With B3LYP, we obtain for AgVO2(IO3)2 (Pccn, No. 56) (structure relaxed at the r²SCAN level) (remark: it relaxed far from the starting structure) a calculated band gap of 3.0 eV.
In experiments on Ti4O7 (P-1), the volume is 10.59 Å³/atom (diffraction). Calculations on Magnéli phase Ti4O7 with optB86b-vdW yield a volume of 11 Å³/atom.
With r²SCAN+D4, we obtain for Na2Ga2GeS6 (Fdd2, No. 43) a formation energy of -1.0 eV/atom.
With vdW-DF3-opt2, we obtain for Zn2Mo3O8 (P63mc, No. 186) a formation energy of -2.0 eV/atom.
Calculations on Ba2B10O17 (P-1, No. 2) with DFT (r2SCAN) yield a formation energy of -2.8 eV/atom.
When BiSbTeSe2 (alloy, R-3m) is measured, the electronic permittivity is 35 (in the basal plane, infrared reflectance and interference fringes). Calculations on BiSbTeSe2 (R3m) (on the r2SCAN+rVV10 structure) with r²SCAN+rVV10 with independent particles and HSE06's gap yield an electronic permittivity of 22.2.
Experiment gives CaS (Fm-3m) a volume of 23.03 Å³/atom (diffraction). With PET-MAD (a learned potential that was trained on r²SCAN), at its own relaxed structure and not DFT's, we obtain for B1 CaS a volume of 23 Å³/atom.
With r²SCAN, corrected for spin-orbit coupling, we obtain for BaCuTeF (P4/nmm, No. 129) a formation energy of -2.1 eV/atom.
Experiment gives KH3Se2O6 (Pbcn) an optical gap of 4.9 eV (single crystal, 298 K, approximate value, optical absorption edge). Calculations on KH3Se2O6 (Pbcn) with rVV10 yield a calculated band gap of 4.2 eV.
In the lab, BaZrS3 (Pnma) shows a = 7.076, b = 9.991, c = 7.027 Å (single crystal, 296 K, single-crystal X-ray diffraction, on the paper's own axes). Calculations on GdFeO3-type BaZrS3 with DFT (r2SCAN) yield a lattice constant a of 7.136 Å, a lattice constant b of 10.028 Å and a lattice constant c of 7.031 Å.
In the lab, CoAl (Pm-3m) shows a = 2.857 Å (CsCl type). Calculations on B2 CoAl (Pm-3m) with r²SCANh yield a lattice constant a of 2.850 Å.
As measured, CsLu7S11 (Cmce) has a volume of 25.13 Å³/atom (293 K, diffraction). Calculations on CsLu7S11 (Cmce, No. 64) with optB86b-vdW yield a volume of 25 Å³/atom.
When Yb2Ti2O7 (Fd-3m) is measured, the bulk modulus is 219 GPa (high-pressure X-ray diffraction). With DFT (PBE), we obtain for Yb2Ti2O7 (Fd-3m, No. 227) a bulk modulus of 173 GPa.
In the lab, BaTi5O11 (P21/c) shows a static permittivity of 42 (monoclinic, ceramic, microwave frequency). With r²SCAN+D3, we obtain for BaTi5O11 (P21/c) a static dielectric constant of 46.
Calculations on zircon-type ScPO4 with SCAN (remark: without LO-TO splitting) yield a highest zone-center phonon frequency of 1085 cm-1.
Calculations on NaCeP2Se6 (P21/c, No. 14) with rev-vdW-DF2 yield a net magnetic moment of 0.1 μB/atom.
Measurements on ICl (P21/c) find a volume of 35.72 Å³/atom (diffraction). With MS2, we obtain for ICl (P21/c) (remark: it relaxed far from the starting structure) a volume of 40 Å³/atom.
Measurements on SrC2 (I4/mmm) find a volume of 19.09 Å³/atom (diffraction). Calculations on tetragonal SrC2 with hybrid DFT (HSE06) yield a volume of 19 Å³/atom.
Calculations on CdCr2Se4 spinel with r²SCANh yield an isotropic shear modulus of 29.4 GPa, an isotropic Young's modulus of 78.1 GPa, an isotropic Poisson's ratio of 0.326, an elastic constant C11 of 100 GPa, an elastic constant C12 of 62.2 GPa and an elastic constant C13 of 62.2 GPa.
When Mn2VGa (Fm-3m) is measured, the volume is 14.15 Å³/atom (diffraction). Calculations on full-Heusler Mn2VGa with revPBE yield a volume of 13 Å³/atom.
With DFT (PBE), we obtain for Ba2BiInSe5 (Cmc21, No. 36) a formation energy of -1.2 eV/atom.
Experiment gives HgCl2 (Pnma) a band gap of 4.4 eV. Calculations on HgCl2 (Pnma) with r²SCAN+rVV10, corrected for spin-orbit coupling yield a calculated band gap of 3.2 eV.
Experimentally, Ni3B (Pnma) has a = 5.227, b = 6.613, c = 4.39 Å (powder XRD, on the paper's own axes). With MS2, we obtain for Ni3B (Pnma, No. 62) a lattice constant a of 5.140 Å, a lattice constant b of 6.528 Å and a lattice constant c of 4.335 Å.
With PBE0, we obtain for Th2Se5 (Pbcn) a formation energy of -1.8 eV/atom.